compound & space group & case & theory & remark & result & observed \\
\hline
Ta2Nb2WC5 & R-3m & +2% biaxial strain in the (0001) plane, other dimensions held & r2SCAN meta-GGA & doubtful: the k-mesh, or the interpolation on it, may be too coarse & density of states within about 0.2 eV of the Fermi level 0.383 states/eV per atom & - \\
Pt2GeSi & Pmn21 & - & PET-OMat-S (machine-learned potential) & without LO-TO splitting & highest zone-center phonon frequency 385 cm-1 & - \\
barium hafnium sulfide & P6₃/mmc, No. 194 & - & r2SCAN meta-GGA & - & formation energy -2.10 eV/atom & - \\
Mo3Sb7 & Im-3m & - & r2SCAN meta-GGA & - & volume 22.3 Å³/atom & - \\
NbMoCSi & R3m, No. 160 & -2.4% isotropic strain within the (112̄0) plane & DFT (PBEsol) & - & volume 13.1 Å³/atom & - \\
ScTaO4 & P21 & - & DFT (PBE) & - & volume 11.2 Å³/atom & - \\
ZrOs & Pm-3m & - & r2SCAN meta-GGA & - & volume 17.5 Å³/atom & volume = 17.37 Å³/atom (diffraction) \\
Mo4S3Se5 & P3m1 & P3m1 order with 10% unlike pairs & GFN1-xTB (tight binding) & doubtful: it relaxed to a cell whose proportions differ from the given one's by over 8% & volume 19.3 Å³/atom & - \\
Ba₂NiMoSe₆ & Fm3̄m, No. 225 & - & DFT (PBEsol) & - & net magnetic moment 0.07 μB/atom & - \\
HfSn₂SiO₈ & Pmmm, No. 47 & (001) in-plane biaxial strain of +2%, no out-of-plane cell relaxation & DFT (PBEsol) & - & mean electron effective mass 0.25 m_e & - \\
CaCl2-type vanadium(IV) oxide & - & - & PET-OMat-S (machine-learned potential) & doubtful: it relaxed to a cell whose proportions differ from the given one's by over 8% & energy relative to the I4/m structure -52.78 meV/atom & - \\
In₂AuCl₃ & P3̄m1, No. 164 & - & HSE06 hybrid DFT & - & calculated band gap 1.79 eV & - \\
arsenic(III) iodide & R3̄, No. 148 & - & r²SCAN+D3(BJ) & - & volume 38.6 Å³/atom & volume = 40.19 Å³/atom (diffraction) \\
calcium trisulfide & Pmm2, No. 25 & at a pressure of 0.5 GPa & DFT (PBE) & doubtful: the k-mesh, or the interpolation on it, may be too coarse & volume 22.0 Å³/atom & - \\
Sn₄Pb₄C₅Ge₃ & P3m1, No. 156 & - & PET-OMat-S (machine-learned potential) & doubtful: it includes the strain energy of another functional's geometry & formation energy 0.90 eV/atom & - \\
tungsten telluride & - & free-standing 2D crystal, +2% in-plane biaxial strain & DFT (PBEsol) & - & electron affinity 3.84 eV & - \\